DFT results

## TiMg2GeO6 (space group R3)
RPBE results
volume: 10.8 Å³/atom

## InTaSe4 (space group Cmmm)
PBEsol+D3(BJ)-ATM+SOC results
density of states within about 0.2 eV of the Fermi level: 0.224 states/eV per atom

## Al5C3N (space group P63/mmc), +2% strain along the [0001] axis, no transverse cell relaxation
PBE0@PBE results
computed smallest direct gap: 3.824 eV

## ordered AlSe0.5S0.5, 2D form, in-plane strain: -0.75%, biaxial
r²SCAN results
electron affinity: 3.97 eV

## Sn2Ag5Hf (space group Pmm2)
r²SCAN results
longest distance from Hf to its first shell of neighbours: 3.281 Å

## In7As6Sb (space group I-4m2)
PET-OMAD-S (machine-learned potential) results
bulk modulus: 50 GPa

## Mg3SeTe2 (space group Imm2), uniaxially strained by -1.5% along [100]
GGA-PBEsol results
remark: without LO-TO splitting
highest zone-center phonon frequency: 283 cm-1

## ordered Sc0.25Al0.75N (space group Cm), constrained to the GaAl3N4 lattice
LDA results
remark: doubtful
hole mass (harmonic mean over directions): 3.953 m_e

## Al6PAs3Sb2 (space group P3m1), (10-10)-plane biaxial strain: -0.8%
HSE06@PBE results
computed smallest direct gap: 0.972 eV

## SnSiGe8C2 (space group Cm)
r2SCAN+rVV10 results
density of states within about 0.4 eV of the Fermi level: 0.078 states/eV per atom

## AgSbTi2O6 (space group R3), (0001)-plane biaxial strain: -2.25%
GGA-PBE results
computed smallest direct gap: 2.560 eV

## VCu4O4 (space group I-4)
PET-OMat-S (machine-learned potential) results
shear modulus (Hill average): 23.56 GPa
Young's modulus (Hill average): 65.80 GPa
elastic constant C11: 153.9 GPa
elastic constant C12: 80.65 GPa
elastic constant C13: 101.9 GPa
elastic constant C33: 102.5 GPa

## GaB3P4 (space group P-43m)
GGA-PBE results
bulk modulus: 131 GPa

## InScY2N4 (space group Cmme)
LDA results
remark: doubtful: it includes the strain energy of another functional's geometry
energy relative to the I-4m2 order: -2.624 meV/atom

## FeCoPtNi (space group Pmmm)
EAM (force field) results
shear modulus (Hill average): 51.76 GPa
Young's modulus (Hill average): 142.1 GPa
Poisson's ratio (Hill average): 0.372
longitudinal speed of sound in a polycrystal: 4.417 km/s
transverse speed of sound in a polycrystal: 1.992 km/s
elastic Debye temperature: 294.4 K

## CaSrNCl (space group R3m)
GGA-PBE results
lowest optical phonon at the zone centre (negative if imaginary): 105.3 cm⁻¹
mean electronic relative permittivity: 4.661

## ordered Sn0.25Ge0.75O2 (space group Pmmm), (001)-plane biaxial strain: -3%
GGA-PBE results
hole mass (harmonic mean over directions): 1.437 m_e
energy relative to the unstrained cell: 37.98 meV/atom
mean in-plane stress, positive in tension: -20.46 GPa

## MoWNbSi6 (space group Fmm2), (001) biaxial strain, ε_∥ = +2.4%, ε_⊥ = 0
r²SCAN results
remark: doubtful
energy relative to the unstrained cell: 26.02 meV/atom

## Nb2Na2O3S3 (space group R3)
GGA-PBEsol results
computed band gap: 0.84 eV

## InScGa2N4 (space group R3m)
PET-MAD-S 1.6+D3(BJ) (machine-learned potential) results
volume: 10.5 Å³/atom

## Ti2LuRbO6 (space group Amm2)
r²SCAN results
mean electron effective mass: 2.12 m_e

## rock-salt ZrN (space group Fm-3m), -1.5% biaxial strain in the (001) plane
GGA-PBEsol results
remark: without LO-TO splitting
highest zone-center phonon frequency: 544 cm-1

## NiMnBa2O6 (space group P4/mmm), uniaxially strained by -1% along [110]
GGA-PBE results
mean transverse strain: 0.358 %

## double perovskite TiCa2SiO6
r2SCAN+D3(BJ) results
mean electron effective mass: 1.08 m_e

## Ga3PAs2 (space group Cc), (010)-plane biaxial strain: +1.5%
LDA results
hole mass (harmonic mean over directions): 0.101 m_e
energy relative to the unstrained cell: 4.999 meV/atom
mean in-plane stress, positive in tension: 2.478 GPa

## VCrO4 (space group Cmmm)
LDA results
formation energy: -2.51 eV/atom

## TaTiO4 (space group Pmn21), (100) biaxial strain, ε_∥ = +2%, ε_⊥ = 0
GGA-PBE results
mean distance to the nearest neighbour: 1.986 Å
shortest distance from O to its first shell of neighbours: 1.939 Å
longest distance from O to its first shell of neighbours: 2.215 Å

## BP (space group P63/mmc)
GFN1-xTB (tight binding) results
volume: 15.7 Å³/atom
observed: BP (F-43m): volume = 11.68 Å³/atom (diffraction)

## Fe8CoBe3O16 (space group P-4m2)
r²SCAN results
net magnetic moment: 1.31 μB/atom

## Cu2Ni2Ru (space group C2/m), (100)-plane biaxial strain: -1.5%
GGA-PBEsol results
longest distance from Ni to its first shell of neighbours: 2.594 Å
strain normal to the (100) plane: 1.874 %

## Ba2ZnTeO6 (space group Fm-3m), +1% biaxial strain in the (001) plane
PET-OMAD-S (machine-learned potential) results
lowest optical phonon at the zone centre (negative if imaginary): 54.86 cm⁻¹

## ordered Ta1.5Nb1.5Sn (space group R32)
GGA-PBE results
density of states within about 0.2 eV of the Fermi level: 1.303 states/eV per atom